B2O6SnTi [#148], (11-20) in-plane biaxial strain of -0.8% | DFT-r2SCAN | calculated band gap: 2.10 eV
BeCd2S4Zn [#160] | DFT (LDA) | calculated band gap: 1.34 eV
Br6PbSrTl2 [#146] | DFT-PBEsol (remark: doubtful) | hole mass (harmonic mean over directions): 1.774 m_e
Ba3Lu4O9 [#155] | TASK | hole mass (harmonic mean over directions): 1.104 m_e
Ba2La2O2S3 [#12] | DFT-HSE06 | calculated band gap: 3.25 eV
Ce2N2Se [#164], -3% biaxial (0001) strain at constant perpendicular cell length | PET-OMat-S (machine-learned potential) (remark: without LO-TO splitting) | highest zone-center phonon: 444 cm⁻¹
Co3NbS4 [#215] | DFT-PBEsol (remark: not the ground state; doubtful: the run may have ended in a false, metastable or unconverged electronic or spin state) | magnetic moment: 0.69 μB per atom
BaO [P42/mnm] | SCAN | calculated band gap: 1.82 eV; vs measured: BaO (Fm-3m): band gap 4.2 eV (single crystal)
CuInSe2 [P3m1] | DFT-PBEsol | elastic constant C44: 13.01 GPa | Poisson's ratio (Hill average): 0.358 | longitudinal speed of sound in a polycrystal: 3.812 km/s | transverse speed of sound in a polycrystal: 1.794 km/s | elastic Debye temperature: 208.4 K; vs measured: CuInSe2 (I-42d): Poisson's ratio 0.35 (polycrystal, 295 K, from pulse-echo speeds of sound), Debye temperature 222 K (calorimetric, low-temperature heat capacity); CuInSe2 (diamond-like, I-42d): longitudinal speed of sound 3.77 km/s (literature experiment), transverse speed of sound 2.1 km/s (literature experiment)
Al3Ca3Ge2Pd [#189] | MACE-MPA-0 (machine-learned potential) | volume: 20.8 Å³ per atom
Cs2LiNaS2 [#12] | DFT-HSE06 (remark: doubtful: it includes the strain energy of another functional's geometry) | formation energy: -1.03 eV per atom
BIn3O3 [#176] | MACE-MPA-0+D3(BJ) (machine-learned potential) (remark: doubtful: it relaxed to a cell whose proportions differ from the given one's by over 8%; without LO-TO splitting) | highest zone-center phonon: 1099 cm⁻¹